According to LDA, Be2SSe (I-42d) has a volume per atom of 15.0 Å³/atom. At the N12 level, NbPt₃ (Pm3̄m, No. 221) shows a volume per atom of 15.5 Å³/atom. In the lab, NbPt3 (P21/m) shows a volume of 15.35 Å³/atom (diffraction). According to HSE06, PdCu₂ (C2/m, No. 12) (under uniaxial strain of +2.4% in the [100] direction) has a volume per atom of 13.1 Å³/atom. At the r²SCAN level, AlGaSTe₂ (Cc, No. 9) shows a volume per atom of 29.4 Å³/atom.